Formula	Space group	System	experimental value	Theory	Remark	Result
Bi2O6RuV	#123	-	-	vdW-DF-C09	-	magnetic moment 0.06 Bohr magnetons per atom
CZr3	#182	-	-	DFT-LDA	-	E_f -0.42 eV atom⁻¹
Au2Th	#191	-	volume = 22.06 Å³/atom (diffraction)	DFT (PBEsol)	-	volume per atom 21.9 Å³ per atom
Ag2PdH4	I4/mmm	-	-	r2SCAN meta-GGA	-	average DOS within approximately ±0.2 eV of the Fermi level 0.046 states/eV per atom
ordered Mg0.5Zn0.5Se	#160	-	-	PBE+D4	doubtful; without LO-TO splitting	highest optical phonon frequency at Γ 288 cm-1
Si4GeC3	P-43m	-2% biaxial strain in the (001) plane	-	PET-MAD-S 1.6 (machine-learned potential)	-	elastic strain energy 10.78 meV atom⁻¹; average in-plane stress (σxx + σyy)/2 (tensile > 0) -7.014 GPa
InAl3N4	P3m1	at 8 GPa	-	HSE06 hybrid DFT	-	calculated direct gap Eg,dir 2.658 eV
ordered SnS0.5Se0.25Te0.25	#6	-1% (100) biaxial strain	-	GLLB-SC	-	calculated energy gap 0.58 eV
ordered PbS0.5Se0.5	#129	-	-	rev-vdW-DF2	-	volume per atom 27.9 Å³ per atom
ordered Sn0.75Ge0.25O2	#65	-	-	WC	-	directionally averaged hole effective mass (harmonic mean) 1.495 m_0
Hg3PbSeTe3	#123	-	-	DFT (PBEsol)	-	volume per atom 27.6 Å³ per atom
InGeSbTe4	I-4m2	-	-	DFT (PBE)	-	volume per atom 32.4 Å³ per atom
GeO2Zn	#65	-	-	r2SCAN meta-GGA	-	E_f -1.03 eV atom⁻¹
SiO2	C2221	-3% biaxial strain in the (100) plane	SiO2 (amorphous): electron mass = 0.5 m_e (film, tunnelling effective mass, thermally grown thin oxide, Fowler-Nordheim tunnelling)	DFT (PBEsol)	-	effective mass of electrons 0.54 m_0
ordered AlAs0.5Sb0.5	#156	-	-	DFT (PBEsol)	-	polycrystalline shear modulus in the Voigt-Reuss-Hill approximation 31.88 GPa; E_VRH 81.37 GPa; elastic tensor component C11 106.7 GPa; elastic tensor component C12 41.27 GPa; elastic tensor component C13 30.94 GPa
BaO6Sc2Ti	#155	-	-	MACE-MPA-0 (machine-learned potential)	without LO-TO splitting	highest optical phonon frequency at Γ 731 cm-1
manganese(II) telluride	#194	+3.6% (0001) biaxial strain	unstrained MnTe (Fm-3m): volume = 26.73 Å³/atom (diffraction)	DFT-LDA	-	volume per atom 22.3 Å³ per atom
ordered In0.75Ga0.25Se	#156	-	-	MACE-MPA-0+D3(BJ) (machine-learned potential)	-	E_f -0.52 eV atom⁻¹
PbSn	#119	-	-	PET-MAD-S 1.6 (machine-learned potential)	-	volume per atom 30.3 Å³ per atom
Co2SbY5	#140	-	-	DFT (PBE)	-	E_f -0.43 eV atom⁻¹
Hf3O8Sn	#115	-	-	PBE0@PBE	-	calculated energy gap 4.61 eV
CdZn2Te3	C2221	-	-	revPBE+D3	-	volume per atom 31.0 Å³ per atom
GeSi3	Pmc21	+6.75% shear strain between [001] and [100]	Si0.75Ge0.25 (diamond-type random alloy, Fd-3m): highest zone-centre phonon = 502 cm⁻¹ (film, 300 K, Raman scattering)	Tersoff (force field)	without LO-TO splitting	highest optical phonon frequency at Γ 526 cm-1
ordered Sn0.125Ge0.125Si0.75	#160	-	-	r2SCAN meta-GGA	-	volume per atom 22.1 Å³ per atom
antimony(III) oxide	#164	-	Sb2O3 (phase not stated): band gap = 4.2 eV	HSE06@PBE	-	calculated energy gap 1.23 eV
NbO5Ta	#6	+3% (001) biaxial strain	-	DFT (PBEsol)	-	lattice parameter a 3.956 Å; lattice parameter b 3.972 Å; length of lattice vector c 6.691 Å; ρ_calc 5.849 g/cc; mean nearest-neighbour distance 1.956 Å; shortest Ta–neighbor distance in the first coordination shell 1.928 Å
ordered Cd0.25Hg0.375Zn0.375S	#156	-	-	WC	doubtful: it includes the strain energy of another functional's geometry	E_f -0.47 eV atom⁻¹
CoRuAl2	P4/mmm	-	-	DFT (PBEsol)	-	average DOS within approximately ±0.2 eV of the Fermi level 0.582 states/eV per atom; polycrystalline shear modulus in the Voigt-Reuss-Hill approximation 117.7 GPa; E_VRH 295.9 GPa; elastic tensor component C11 321.3 GPa; elastic tensor component C12 136.3 GPa; elastic tensor component C13 143.4 GPa
AuHgNa	#187	-	-	r2SCAN meta-GGA	-	volume per atom 22.2 Å³ per atom
tetragonal perovskite strontium hafnate	-	uniaxial strain ∥ [100]: +1.5%	-	PET-OMat-S (machine-learned potential)	-	elastic strain energy 2.069 meV atom⁻¹; axial stress under uniaxial loading (tensile positive) 3.155 GPa
PbZnSSe	P3m1	at 6 GPa	-	PET-OMat-S (machine-learned potential)	-	volume per atom 25.6 Å³ per atom
La2LuO6Y	#6	-	-	HSE06 hybrid DFT	-	calculated energy gap 5.47 eV